formula; space group; system; theory; result; experiment
CaMg2F6; P42/mnm; -; HSE06 hybrid DFT; theoretical direct band gap 9.18 eV; -
Mg2HgS3; Fdd2; -; G0W0@r2SCAN (with r2SCAN's spin-orbit coupling added); "smallest direct bandgap in single-shot GW (G₀W₀) with spin–orbit effects 3.29 eV; theoretical Eg,dir − Eg (G0W0+SOC) 0.00 eV"; -
MgCd3Te4; Amm2; (100) surface; r2SCAN+rVV10; E_surf 0.40 J m⁻²; -
TaCoP; Pnma; (013) face; r2SCAN meta-GGA; E_surf 2.22 J m⁻²; -
Sr2ZnSi; P21/m; -; r2SCAN meta-GGA; heat of formation -0.40 eV/atom; -
K3BiO3; P213; gap: G0W0; G0W0@r2SCAN; theoretical Eg^dir (G0W0, no excitonic effects) 5.63 eV; -
ScCo2; Fd-3m; -; r2SCAN meta-GGA; heat of formation -0.28 eV/atom; formation enthalpy -97.5 kJ/mol (give or take 0.022, by direct synthesis calorimetry)
CdAlSbTe; Pmn21; -; Slack's formula on r2SCAN+rVV10's elastic constants; lattice thermal conductivity at 300 K from the Slack model 2.3 W/(m K); -
Ag6In; R-3; (14-50) surface; r2SCAN meta-GGA; work function 4.33 eV; -
Li4Ni3Ti5O16; Cm; -; r2SCAN+U, with HSE06's ε∞; "largest squared coupling factor of the longitudinal thickness mode 6.3 %; maximum piezoelectric voltage constant g33 38.7 mV m/N; (e31,f²/ε)_max 4.8 GPa; highest piezoelectric coupling k² for thickness-shear vibration 6.8 %"; -
Be2SnGeSb4; I-4; -; r2SCAN meta-GGA; bulk modulus B 55 GPa; -
Cd3GaO4; I-42m; -; r2SCAN meta-GGA; atomic volume 15.1 Å³ per atom; -
Zr2(PO4)2(SeO4); Pc; -; r2SCAN+rVV10; bulk modulus B 42 GPa; -
PbSb2Te4; R-3m; -; phonons at Γ and the response to a field (r2SCAN+rVV10); "εs (AMSET input) 156.2; effective polar optical phonon energy ħω_po 17 meV"; -
Zr(SO4)2; Pnma; -; r2SCAN meta-GGA; theoretical Eg 4.28 eV; -
Ho3Rh3Ga8; Immm; (001) face; r2SCAN meta-GGA; E_surf 1.23 J m⁻²; -
aluminium arsenate; I-4; -; HSE06 hybrid DFT; theoretical Eg 6.61 eV; -
FeVO4; Cmcm; -; r2SCAN+U; heat of formation -2.07 eV/atom; FeVO4 (P-1): formation enthalpy -277.72 kcal/mol (298 K)
Sc6Ni2In; Immm; -; r2SCAN meta-GGA; bulk modulus B 77 GPa; -
Cu2BeGeTe4; I-4; -; r2SCAN meta-GGA; bulk modulus B 57 GPa; -
SrIn2Bi2; P63/mmc; (0001) face; r2SCAN+rVV10; E_surf 0.63 J m⁻²; -
cobalt(II) chromate; Cmcm; -; r2SCAN+U; maximum phonon frequency ω_max at the Gamma point (no NAC) 983 cm^-1; -
BaIrIn4; Pmma; -; r2SCAN meta-GGA; "hyperbolic window width ΔE 0.00 eV; CIE 1976 a,b chroma 5; L* colour parameter 82; a* 0.00; b* 4; minimum principal-axis plasma energy ħω_p,min 2.81 eV"; -
TaAu3; I4/mmm; -; r2SCAN meta-GGA; heat of formation 0.03 eV/atom; -